Crystal	Space group	Method	a-axis length [Å]	c-axis length [Å]	expt.
rhombohedral In₆O₁₂Te	R3̄	r2SCAN meta-GGA	9.489	9.033	a = 9.441, c = 8.994 Å (powder, cell quoted from ICSD 245526)